First-principles data

Formula  Space group  Theory  Cell volume per atom [A^3/atom]  experiment
Ba2ZnGeSb  Pbcm  r2SCAN+rVV10  33  -
Sr2Bi5O8Cl3  P4/mmm  r2SCAN+rVV10  18  -
sodium silver nitrite  Cm  r2SCAN  14  NaAg(NO2)2 (F222): volume = 14.32 Å³/atom (diffraction)
Co2VO4  R3m  r2SCAN  10  -
HgF2  I-42d  r2SCAN  18  HgF2 (Fm-3m): volume = 14.17 Å³/atom (diffraction)
Rb2InBr5  I4mm  HSEsol  38  -
AlSI  Pca21  r2SCAN  33  -
HfTa4C5  R-3m  r2SCAN  11  -
NaMnPd2O6  Cmcm  r2SCAN+U  13  -
ScCrReB6  Pmma  PBE  9  -
YPt2Pb  P63/mmc  r2SCAN  21  -
IrTe6Br3  R-3c  r2SCAN+D4  35  -
Hg2Ni3F15  P1  r2SCAN+U  12  -
ordered Rb0.6K0.4I  C2/m  r2SCAN+rVV10  52  -
KZnAs  P-6m2  r2SCAN  26  KZnAs (P63/mmc): volume = 26.43 Å³/atom (diffraction)
Co5Al4Si2  Immm  r2SCAN  12  -